PBEsol run on CdAs2O6 [P-31m], +1.5% biaxial strain in the (0001) plane, other dimensions held finished: average distance from each atom to its closest neighbor = 1.918 Å, smallest first-neighbour distance of oxygen = 1.866 Å, first-shell O bond distance (max.) = 1.866 Å
PBE run on TiNiSi-type MnNiGe, +2.4% axial strain in the [010] direction (remark: doubtful) finished: uniaxial tensile stress (negative in compression) = 2.452 GPa
PBEsol run on BiAlO3 [I4/mcm], on the lattice of LuAlO3 finished: average distance from each atom to its closest neighbor = 1.945 Å, mean distance between the bismuth site and the 4 closest atoms = 2.390 Å
GFN1-xTB (tight binding) run on W3MoS8 [Pmm2], -0.5% biaxial strain in the (010) plane finished: volume per atom = 17.0 Å³ per atom
HSE06+D3(BJ) run on HgZnSe2 [P3m1], +2% axial strain in the [0001] direction finished: calculated bandgap energy = 0.71 eV
PBEsol run on alpha-cristobalite SiO2 [P41212], +1% uniaxial strain along [001] (remark: without LO-TO splitting) finished: maximum zone-center phonon frequency (no LO-TO splitting) = 1189 cm^-1 [experiment: unstrained SiO2 (P41212): highest zone-centre phonon 1196 cm⁻¹ (powder, infrared spectroscopy)]
PBE run on VPtTe4 [P2/m] finished: total magnetic moment per atom = 0.27 μ_B/atom
SCAN run on In2Ga2N3As [Pm] finished: formation energy per atom = -0.19 eV atom⁻¹
Stillinger-Weber (force field) run on WMo3S8, sheet, +4.5% uniaxial strain along a shortest lattice vector finished: energy difference ΔE with respect to the unstrained lattice = 17.04 meV per atom, uniaxial stress (tension positive) = 4.172 N/m
SCAN run on MoVSe4 [Pc], in the ZrVSe4 lattice finished: total magnetic moment per atom = 0.50 μ_B/atom
PBEsol run on wurtzite zinc monoselenide finished: calculated bandgap energy = 1.07 eV [experiment: band gap 2.83 eV (wurtzite, 300 K, direct)]
PET-MAD-S 1.6 (machine-learned potential) run on InGaAsSb [Pmm2], -2.4% biaxial strain in the (001) plane (remark: without LO-TO splitting) finished: maximum zone-center phonon frequency (no LO-TO splitting) = 233 cm^-1
WC+SOC run on gold (Au) (remark: doubtful) finished: D(E) averaged from about 0.2 eV below to about 0.2 eV above E_F = 0.302 states/eV per atom
r2SCAN run on C54 titanium disilicide, +2.4% axial strain in the [010] direction (remark: doubtful: the average over energy may be far from the value at the Fermi level itself, and can even change the other way) finished: D(E) averaged from about 0.2 eV below to about 0.2 eV above E_F = 0.354 states/eV per atom
SCAN run on TiSiC2 [R3m] finished: electron band mass = 0.71 m_0
PBEsol run on Pt3ZnO6 [Cmmm] finished: formation energy per atom = -0.80 eV atom⁻¹
PBE+D3(BJ) run on CdIn2SnO4 [P-3m1] finished: volume per atom = 17.2 Å³ per atom
MACE-MPA-0 (machine-learned potential) run on GeTeS4 [Cmmm] (remark: without LO-TO splitting) finished: maximum zone-center phonon frequency (no LO-TO splitting) = 284 cm^-1
PBE run on zinc aluminate spinel, ε_biax = -2.4% in the (001) plane, all other strains zero finished: average in-plane stress (σ_xx + σ_yy)/2 (tensile > 0) = -11.22 GPa
MACE-MPA-0 (machine-learned potential) run on PbRu2SnO6 [P4/mmm] finished: lowest optical-branch frequency at the BZ center (negative for an imaginary mode) = -133.3 cm^-1
PBE run on CrRe2O9 [P4/mmm] finished: formation energy per atom = -1.61 eV atom⁻¹
LDA run on GeSSe [P1] (remark: doubtful: it includes the strain energy of another functional's geometry) finished: formation energy per atom = -0.28 eV atom⁻¹
r2SCAN run on YNbCoAu [Amm2], at 6 GPa finished: volume per atom = 17.9 Å³ per atom
PBE run on TiO2-II [Pbcn] finished: volume per atom = 10.5 Å³ per atom [experiment: TiO2 (P42/mnm): volume 10.38 Å³/atom (diffraction)]
r²SCAN+rVV10 run on TaHfSe4 [P2/m] finished: D(E) averaged from about 0.2 eV below to about 0.2 eV above E_F = 0.331 states/eV per atom
PBE run on SrCaZr2O6 [Cmmm] finished: electron band mass = 0.55 m_0
PBEsol run on B20 cobalt monosilicide [P213], (111) biaxial strain, ε = +0.8% finished: calculated bandgap energy = 0.00 eV
LDA run on CaHgBiF [P4/nmm], in the CaCdBiF lattice finished: D(E) averaged from about 0.2 eV below to about 0.2 eV above E_F = 0.201 states/eV per atom
PBEsol run on 15R-SiC [R3m], +1% uniaxial strain along [0001], other dimensions held finished: hole conductivity effective mass (directional harmonic mean) = 0.693 m_0, energy difference ΔE with respect to the unstrained lattice = 1.744 meV per atom, uniaxial tensile stress (negative in compression) = 5.395 GPa [experiment: unstrained SiC (alpha, wurtzite, P63mc): hole mass 1 m_e (300 K)]
PBE+D3(BJ) run on gray arsenic, under uniaxial strain of +2.4% in the [1-100] direction, other dimensions fixed (remark: without LO-TO splitting) finished: maximum zone-center phonon frequency (no LO-TO splitting) = 233 cm^-1 [experiment: unstrained As (A7, R-3m): highest zone-centre phonon 257 cm⁻¹ (A1g mode, approximate, Raman spectroscopy)]
PBEsol run on β-pyrochlore CsOs2O6, (001) biaxial strain, ε = +1.5% finished: D(E) averaged from about 0.4 eV below to about 0.4 eV above E_F = 0.608 states/eV per atom, energy difference ΔE with respect to the unstrained lattice = 4.967 meV per atom, average in-plane stress (σ_xx + σ_yy)/2 (tensile > 0) = 3.792 GPa
PBE run on Ir2ClBr5 [Amm2] finished: hole conductivity effective mass (directional harmonic mean) = 2.814 m_0